{"formula": "fcc Ir", "sg": "Fm-3m", "case": "at 4 GPa", "xc": "GFN1-xTB (tight binding)", "volume [Å^3/atom]": 15.0, "experiment": "Ir (Fm-3m) at ambient pressure: volume = 14.15 Å³/atom (diffraction)"}
{"formula": "zincblende AsGa", "case": "at 1 GPa", "xc": "PBE", "volume [Å^3/atom]": 23.4, "experiment": "AsGa (F-43m) at ambient pressure: volume = 22.59 Å³/atom (diffraction)"}
{"formula": "fluorite-type Ga2Pt", "case": "+1% biaxial strain in the (110) plane", "xc": "PET-OMAD-S (machine-learned potential)", "volume [Å^3/atom]": 17.4, "experiment": "unstrained Ga2Pt (Fm-3m): volume = 17.21 Å³/atom (diffraction)"}
{"formula": "half-Heusler GeHfPt", "sg": "F-43m", "case": "-1% biaxial strain in the (110) plane", "xc": "PBEsol", "volume [Å^3/atom]": 18.8}